According to vdW-DF-cx, germanium-site zinc (5-fold site) in tetragonal Ge3Ru2 (1 out of 24) (remark: doubtful: it includes the strain energy of another functional's geometry) has a substitution energy E_sub of 1.56 eV.
According to HSE06, Ba3UFeSe6 (R-3c) (remark: not the ground state) has a largest on-site spin moment of 3.506 Bohr magnetons.
According to vdW-DF3-opt2, C2Sc3 (R-3c) has an electronic DOS in a window of about ±0.4 eV centered on the Fermi energy of 0.674 states/eV per atom.
According to HISS, a sheet of Pd3V2S8 has a conduction band minimum below the vacuum level of 4.85 eV.
According to LDA (VWN), CdF4Rb2 (I4/mmm) has a directional harmonic mean hole mass ⟨1/mh*⟩⁻¹ of 0.996 m_0.
According to HSE06, oxygen-site arsenic (site 2 of 4) in O8SnTi3 (P2) (1 out of 16) has a computed largest spacing between adjacent energy levels near the Fermi level of 1.608 eV and a computed gap between the highest occupied and lowest unoccupied levels of 0.000 eV.
According to PBEsol, Nb substituting for Ti in TiCuSn4 (P4/mcc) (1 in 4) has an electronic DOS in a window of about ±0.4 eV centered on the Fermi energy of 0.591 states/eV per atom.
According to PBEsol, Br substituting for Zn (site 1 of 2) in beta-ZnP2 (P21/c) (1 in 16) has a substitution energy E_sub of 2.75 eV.
According to PBEsol, a neutral vacancy on the chromium sublattice in Cr3GaSe8Zn2 (R-3m) (28-atom simulation cell, with respect to the elemental phases) (remark: not the ground state) has a formation enthalpy of 2.97 eV.
According to rMS-RPBEl, Al3FeSi2 (Pbcn) has a formation enthalpy of -0.21 eV/atom.
At the HSE06 level, Au substituting for Si (site 2 of 3) in Nb5Si3 (Fmmm) (1 in 12) (remark: doubtful) shows a substitution energy E_sub of 2.53 eV.
According to optPBE-vdW, a neutral vacancy on the tellurium sublattice (site 1 of 3) in AsSb3Te3 (C2/m) (42-atom simulation cell) has an electronic DOS in a window of about ±0.4 eV centered on the Fermi energy of 0.238 states/eV per atom.
According to r²SCAN, neutral selenium on the antimony site (site 1 of 2) in K2Sb2SeTe3 (P1) (32-atom simulation cell) has an average outward relaxation of the first-neighbor shell around the defect of 0.058 Å and a maximum change in position of a host atom of 0.554 Å.
At the PBEsol level, CrCsTe2 (R-3m) shows a formation enthalpy of -0.49 eV/atom.
According to r²SCAN, a neutral carbon interstitial in CrTiV4 (C2/m) (24-atom simulation cell) has an electronic DOS in a window of about ±0.4 eV centered on the Fermi energy of 1.275 states/eV per atom.
In experiments on O4Sn2Ti (P42/mbc), the optical gap is 1.5 eV (roughly, the onset of the photovoltage, at an unstated temperature, by surface photovoltage spectroscopy, on a powder). At the HSE06 level, titanium-site scandium in O4Sn2Ti (P42/mbc) (1 out of 4) shows a computed largest spacing between adjacent energy levels near the Fermi level of 1.742 eV and a computed gap between the highest occupied and lowest unoccupied levels of 0.000 eV.
At the HSE06 level, AgCuK4Sb2 (C2/m) shows an average volume per atom of 34.0 Å3/atom.
According to vdW-DF3-opt2, Ta5Mo4Pt (P4/mmm) (remark: doubtful: it includes the strain energy of another functional's geometry) has a formation enthalpy of -0.25 eV/atom.
At the PBEsol level, chromium-site niobium in CrInPt6 (P4/mmm) (1 out of 4) shows an electronic DOS in a window of about ±0.4 eV centered on the Fermi energy of 0.807 states/eV per atom, a near-EF spin polarization of 38.62 %, a total spin magnetic moment of the cell of 7.579 Bohr magnetons and a largest on-site spin moment of 2.611 Bohr magnetons.
According to PET-MAD-S 1.6 (machine-learned potential), As2CdFr2Zn (Amm2) has an average volume per atom of 34.3 Å3/atom.
According to HSE06, C2GeMn6Si (I-42m) (remark: doubtful) has a computed electronic band gap of 0.00 eV.
According to HISS, a film with its surfaces parallel to the (0001) planes of RuV2 (~13 Å thick ({111} of the parent cubic lattice)) has a computed electronic band gap of 0.00 eV.
According to v2-sregTM, a neutral carbon interstitial in Al5Ni2Ti (I4/mmm) (32-atom simulation cell) has an electronic DOS in a window of about ±0.4 eV centered on the Fermi energy of 0.320 states/eV per atom.
At the HSE06 level, a neutral vacancy on the yttrium sublattice in Sc4Y (I4/mmm) (25-atom simulation cell) shows an electronic DOS in a window of about ±0.4 eV centered on the Fermi energy of 1.424 states/eV per atom.